DFT results

Formula & Space group & System & Method & Remark & Result & lab value \\
\hline
CuNi & P4/nmm & - & r2SCAN & - & N(E) within ~0.2 eV of E$_{F}$ 0.831 states/eV per atom; avg. Fermi velocity v$_{F}$ 3.215 10⁵ m/s; spin polarization ratio near the Fermi energy -59.78 %; maximum atom-resolved spin moment 0.624 Bohr magnetons & - \\
HfNb2CN2 & P3m1 & - & PBEsol & - & N(E) within ~0.2 eV of E$_{F}$ 0.410 states/eV per atom & - \\
SrAl2NbO6 & I-42m & - & PBEsol & - & N(E) within ~0.2 eV of E$_{F}$ 0.491 states/eV per atom & - \\
ZrVS$_{4}$ & - & 2D sheet & r2SCAN+rVV10 & - & N(E) within ~0.2 eV of E$_{F}$ 0.311 states/eV per atom; spin polarization ratio near the Fermi energy 95.23 %; maximum atom-resolved spin moment 1.225 Bohr magnetons & - \\
Y$_{2}$AgGa & P4/mmm & at 6 GPa & LAK & - & N(E) within ~0.2 eV of E$_{F}$ 0.545 states/eV per atom; avg. Fermi velocity v$_{F}$ 4.223 10⁵ m/s & - \\
Fe3Ga & Fm-3m & on the lattice of Fe3Si & r2SCAN & - & N(E) within ~0.2 eV of E$_{F}$ 0.794 states/eV per atom; avg. Fermi velocity v$_{F}$ 3.351 10⁵ m/s; spin polarization ratio near the Fermi energy -51.39 %; maximum atom-resolved spin moment 2.466 Bohr magnetons & unstrained Fe3Ga (Fm-3m): ordered moment 1.7 μB (for Fe) \\
TaC & P6$_{3}$/mmc & - & r2SCAN+rVV10 & - & N(E) within ~0.2 eV of E$_{F}$ 0.421 states/eV per atom & - \\
TiMoS$_{2}$Se$_{2}$ & P3m1 & - & rev-vdW-DF2 & - & N(E) within ~0.2 eV of E$_{F}$ 0.330 states/eV per atom & - \\
C11b WSi$_{2}$ & - & (001) plane strained biaxially by -1.2% & WC & - & N(E) within ~0.2 eV of E$_{F}$ 0.089 states/eV per atom; elastic strain energy 6.448 meV atom⁻¹; mean in-plane stress σ$_{∥}$ (positive = tensile) -6.567 GPa & - \\
Ti5C2N3 & R-3m & - & vdW-DF-C09 & - & N(E) within ~0.2 eV of E$_{F}$ 0.317 states/eV per atom & - \\
Hf$_{4}$ZrC$_{4}$O & R3m & uniaxial strain ∥ [1-100]: -0.8% & optB88-vdW & - & N(E) within ~0.2 eV of E$_{F}$ 0.273 states/eV per atom & - \\
RuNi & P4/mmm & uniaxial strain ∥ [100]: +1.5% & PBEsol & - & N(E) within ~0.2 eV of E$_{F}$ 1.351 states/eV per atom; avg. Fermi velocity v$_{F}$ 3.784 10⁵ m/s; elastic strain energy 2.204 meV atom⁻¹; σ$_{uniaxial}$ (tensile > 0) 3.702 GPa & - \\
Sr$_{2}$TiNbO$_{6}$ & Fm-3m & uniaxial strain ∥ [110]: +1.5% & PBE & - & N(E) within ~0.2 eV of E$_{F}$ 0.206 states/eV per atom & - \\
Si$_{4}$GeC$_{3}$ & P-43m & - & PBEsol & doubtful & N(E) within ~0.2 eV of E$_{F}$ 0.114 states/eV per atom & - \\
VNb$_{2}$CN$_{2}$ & P3m1 & same cell size and shape as VW$_{2}$CN$_{2}$ & PBEsol & - & N(E) within ~0.2 eV of E$_{F}$ 0.454 states/eV per atom; direction-averaged Drude plasma frequency 3.625 eV; in-plane Drude plasma frequency 4.163 eV; ħω_p,c 2.182 eV; ⟨ρλ⟩ (orientational average) 13.21 10⁻¹⁶ Ω m²; ρ$_{0λ}$ within the basal plane 10.39 10⁻¹⁶ Ω m² & - \\
MoO2 & I41/amd & - & SCAN & - & N(E) within ~0.2 eV of E$_{F}$ 0.290 states/eV per atom; spin polarization ratio near the Fermi energy 96.47 %; maximum atom-resolved spin moment 1.847 Bohr magnetons & - \\
Fe2CoNi & Pmmm & - & LAK & - & N(E) within ~0.2 eV of E$_{F}$ 0.785 states/eV per atom; avg. Fermi velocity v$_{F}$ 3.498 10⁵ m/s; spin polarization ratio near the Fermi energy -68.55 %; maximum atom-resolved spin moment 2.897 Bohr magnetons & - \\
lithium-intercalated graphite (LiC$_{6}$) & - & (0001) plane strained biaxially by -3% & PBEsol & - & N(E) within ~0.2 eV of E$_{F}$ 0.157 states/eV per atom; elastic strain energy 59.77 meV atom⁻¹; mean in-plane stress σ$_{∥}$ (positive = tensile) -38.37 GPa & - \\
RuIrCo & Imm2 & - & PBE & - & N(E) within ~0.2 eV of E$_{F}$ 1.147 states/eV per atom; avg. Fermi velocity v$_{F}$ 3.771 10⁵ m/s; spin polarization ratio near the Fermi energy -19.77 %; maximum atom-resolved spin moment 0.927 Bohr magnetons & - \\
Ti$_{2}$CS$_{2}$ & I4/mmm & (001) plane strained biaxially by +0.5% & r2SCAN+rVV10 & doubtful & N(E) within ~0.2 eV of E$_{F}$ 0.207 states/eV per atom & - \\
Ta2WTiSi4 & Pmm2 & - & optB88-vdW & - & N(E) within ~0.2 eV of E$_{F}$ 0.444 states/eV per atom & - \\
HfZrB$_{2}$ & P4/mmm & - & LDA & - & N(E) within ~0.2 eV of E$_{F}$ 0.571 states/eV per atom; avg. Fermi velocity v$_{F}$ 6.458 10⁵ m/s & - \\
PtPdSi & F-43m & on the lattice of PtNiSi & PBE & - & N(E) within ~0.2 eV of E$_{F}$ 0.426 states/eV per atom; avg. Fermi velocity v$_{F}$ 6.631 10⁵ m/s & - \\
CaCdZn & Ima2 & - & PBE & - & N(E) within ~0.2 eV of E$_{F}$ 0.573 states/eV per atom & - \\